Calculated properties

Compound; Symmetry; System; experimental value; Functional; Result
monoclinic Mg2Cd4SeTe5; #8; -; -; PBEsol; calculated min. direct gap 1.044 eV
trigonal ordered GaSe0.625S0.375; #156; at 1 GPa; -; HSE06+D3; calculated min. direct gap 2.030 eV
rock-salt MgTe; -; -0.5% uniaxial strain along [001]; unstrained MgTe (F-43m): band gap 3.5 eV (quoted in the Experimental column of Table 1); r²SCAN; calculated min. direct gap 2.815 eV
triclinic SnCd2Pb2Se5; #2; at 3 GPa; -; HSE12s; calculated min. direct gap 1.349 eV
Ca2AuO2Cl; R-3m; -2% biaxial strain in the (0001) plane; -; RS-DDH; calculated min. direct gap 4.696 eV
cubic NbPbBaNaO6; #216; -; -; TPSS; calculated min. direct gap 1.507 eV
orthorhombic B4BiAsSb2; #38; -; -; HSE06; "calculated min. direct gap 1.095 eV; median energy of optical excitations 5.563 eV"
trigonal ordered Mg0.375Hg0.125Zn0.5S; #156; -; -; WC; calculated min. direct gap 1.266 eV